Calculated properties

hybrid DFT (HSE06) predicts that ordered GaP0.25As0.75 (P-4m2) has a calculated band gap of 1.7 eV. As measured, GaP0.25As0.75 (alloy, F-43m) has a band gap of 1.72 eV (film, photoluminescence).